Calculated properties

formula, space group, system, method, remark, result, experiment
Pd3TlBiS2, "R-3m, #166", -, DFT-r2SCAN, -, density 9.08 g/cm³; energy above competing phases 41 meV/atom; cohesive energy 3.60 eV/atom; states at Fermi level 0.48 per eV per atom, -
PrPdSb, F-43m, -, DFT-r2SCAN, 4f levels left out, theoretical band gap 0.3 eV, -
PbWO4, "P2/c, #13", -, DFT-HSE06, without LO-TO splitting, highest zone-center phonon 934 cm-1, "PbWO4 (scheelite, I41/a): highest zone-centre phonon = 905 cm⁻¹ (single crystal, Raman, Ag mode)"
LiSbP2Se6, "P21/c, #14", -, G0W0 with spin-orbit coupling, -, theoretical band gap 2.4 eV, -
CaPdIn, "Pnma, #62", -, DFT-r2SCAN, -, "lowest plasma frequency of any direction 3.67 eV; highest plasma frequency of any direction 5.16 eV; root-mean-square Fermi velocity 6.05 10⁵ m/s; resistivity times mean free path 17.0 10⁻¹⁶ Ω m²; resistivity times mean free path, along the best axis 11.7 10⁻¹⁶ Ω m²; resistivity times mean free path, along the worst axis 24.8 10⁻¹⁶ Ω m²", -
chalcopyrite LiGaTe2, "I-42d, #122", carriers: holes, "PBEsol, with HSE06's band energies", -, "acoustic phonons' share of the holes' resistance, to the nearest 5% 0.0 %; holes' density-of-states mass on HSE06's bands 0.45 mₑ", -
ZrIn2, "Cmmm, #65", -, DFT-r2SCAN, -, magnetic moment 0.0 μB/atom, -
Y3GaS6, Cmc21, -, DFT-r2SCAN, -, density 3.83 g/cm³; energy above competing phases -8 meV/atom; cohesive energy 5.31 eV/atom, -
BaTiSi2O7, "P4bm, #100", -, DFT-r2SCAN, -, magnetic moment 0.0 μB/atom, -
Na3ReO2N2, Fmm2, -, r²SCAN+rVV10, -, magnetic moment 0.0 μB/atom, -
Cd2ZnTe3, "Imm2, #44", -, r²SCAN+rVV10, -, theoretical least direct gap 1.30 eV, -
YAlTe3, "R3m, #160", -, optB86b-vdW, -, formation energy -0.9 eV/atom, -
LaAuCd, "P-62m, #189", -, r²SCAN+rVV10, -, density 10.02 g/cm³; energy above competing phases -49 meV/atom; cohesive energy 3.84 eV/atom; states at Fermi level 0.80 per eV per atom, -
Na2ZnGeS4, "C2, #5", -, DFT-PBEsol, -, largest longitudinal piezoelectric stress coefficient 0.44 C/m²; largest longitudinal piezoelectric strain coefficient 22.6 pC/N; largest longitudinal piezoelectric voltage coefficient 214.4 mV m/N; largest piezoelectric shear coefficient 98.0 pC/N; largest coupling of a longitudinal thickness vibration 3.9 %; least principal strain coefficient in a field along the polar axis -48.3 pC/N, -
SrPrCrO4, I4mm, -, derived from VASP (r²SCAN) and from harmonic phonons (PBEsol), -, harmonic heat capacity per volume at 298 K by PBEsol 2.57 MJ/(m³·K), -
MgSeS, "Pmn21, #31", -, r²SCAN+rVV10, -, mass of the holes' large polaron 0.772 mₑ; Fröhlich coupling α of the holes 1.02; binding of the holes' large polaron 41.7 meV; mean energy of the longitudinal polar phonons 40 meV; static permittivity behind the polarons 9.0, -
Ca2Pt3Zn, "R-3m, #166", -, DFT-r2SCAN, -, magnetic moment 0.0 μB/atom, -
YZrCu4Si4, "P4/mmm, #123", -, anisotropic Eliashberg theory in PBEsol, -, superconducting temperature by anisotropic Eliashberg theory 0.0 K, -
Zr5CuBi3, "P63/mcm, #193", -, "a learned potential, Reuss's bound at 300 K, on a structure that the potential relaxed and DFT didn't", -, Reuss bulk modulus at 300 K by a learned potential 112.4 GPa, -
SbSiSe3, "R-3, #148", -, r²SCAN+rVV10, -, theoretical least direct gap 0.73 eV, -
SnIBr, Pnma, -, DFT-HSE06, -, theoretical band gap 3.0 eV, -
MgBe2Cl6, C222, -, r²SCAN+rVV10, -, density 2.14 g/cm³; cohesive energy 3.76 eV/atom, -
Ga2S3, "Cmc21, #36", -, r²SCAN+rVV10, -, volume 21 Å³/atom, "Ga2S3 (Cc): volume = 21.34 Å³/atom (294 K, diffraction)"
Sr2CaAl3, R-3m, -, "r²SCAN, from the optical spectrum", -, plasma energy of the free electrons 4.45 eV, -
PdAs2, P-1, -, r²SCAN+rVV10, -, magnetic moment 0.0 μB/atom, -
TlPbLuF6, "F-43m, #216", -, "r²SCAN, of the electrons alone, at long wavelengths", -, refractive index 1.595; birefringence 0.000, -
ZrSnO4, "Pnc2, #30", -, DFT-r2SCAN, -, static dielectric constant 18, -
D022 NbPd3, I4/mmm, -, r²SCAN+rVV10, -, formation energy -0.4 eV/atom, -
Ba7Mg26P7, "P4/mmm, #123", -, DFT-r2SCAN, -, formation energy -0.4 eV/atom, -
Y8C3I9, "C2/m, #12", -, r²SCAN+rVV10, -, theoretical band gap 0.0 eV, -
Pb(SCN)2, "C2/c, #15", -, r²SCAN+rVV10, -, static dielectric constant 21, -
Au2P3, "C2/m, #12", -, "r²SCAN, for the best-conducting or the mean polarisation", -, photon energy at which transitions between bands give an ε2 of 1 for the best-conducting or the mean polarisation 0.38 eV, -